{"formula": "PbHfSr2O6", "sg": "I4/m, No. 87", "xc": "GGA-PBEsol", "V/N [Å^3/atom]": 14}
{"formula": "cubic AgK2SbCl6", "xc": "r2SCAN meta-GGA", "V/N [Å^3/atom]": 30}
{"formula": "HgPbS2", "sg": "R-3m, No. 166", "xc": "PET-OMAD-S (machine-learned potential)", "V/N [Å^3/atom]": 23}
{"formula": "high quartz (SiO2)", "case": "-2.4% equibiaxial strain in (0001)", "expt.": "unstrained SiO2 (P6222): volume 13.23 Å³/atom (diffraction)", "xc": "PET-OMAD-S (machine-learned potential)", "V/N [Å^3/atom]": 14}
{"formula": "BiNa6SbO8", "sg": "P2, No. 3", "xc": "GGA-PBE", "V/N [Å^3/atom]": 13}
{"formula": "Pb2Zn3Ag3", "sg": "Pmm2, No. 25", "xc": "GGA-PBE", "V/N [Å^3/atom]": 21}
{"formula": "AlHf", "sg": "P-6m2, No. 187", "case": "ε_[1-100] = +1%, uniaxial", "xc": "GGA-PBEsol", "V/N [Å^3/atom]": 19}
{"formula": "VHf3C4", "sg": "Pm-3m, No. 221", "xc": "GGA-PBEsol", "V/N [Å^3/atom]": 12}
{"formula": "Bi3Te2S", "sg": "P-3m1", "case": "-2.4% biaxial strain in the (0001) plane", "xc": "PBE+D3", "V/N [Å^3/atom]": 32}
{"formula": "AlBN2", "sg": "P-3m1, No. 164", "case": "pressurized to 0.5 GPa", "xc": "SevenNet-0+D3(BJ) (machine-learned potential)", "V/N [Å^3/atom]": 11}
{"formula": "NaBiO2", "sg": "C2/c", "case": "-1.5% uniaxial strain along [001]", "expt.": "unstrained NaBiO2 (C2/c): volume 15.60 Å³/atom (diffraction)", "xc": "PBE+D4", "V/N [Å^3/atom]": 15}
{"formula": "IrTiSi4", "sg": "R-3m, No. 166", "xc": "GGA-PBE", "V/N [Å^3/atom]": 16}
{"formula": "HfSe2", "sg": "I4_1/amd, No. 141", "xc": "GGA-PBEsol", "V/N [Å^3/atom]": 25}
{"formula": "Ni2PtFe", "sg": "R-3m, No. 166", "case": "ε_[0001] = -0.5%, uniaxial", "xc": "EAM (force field)", "V/N [Å^3/atom]": 12}
{"formula": "ordered Ge0.25Si0.75", "sg": "C2/m, No. 12", "case": "pressurized to 2 GPa", "xc": "PET-OMat-S (machine-learned potential)", "V/N [Å^3/atom]": 21}
{"formula": "4H-Ge", "sg": "P6_3/mmc, No. 194", "case": "+4.5% equibiaxial strain in (0001)", "expt.": "unstrained Ge (Fd-3m): volume 22.64 Å³/atom (298 K, diffraction)", "xc": "r2SCAN meta-GGA", "V/N [Å^3/atom]": 25}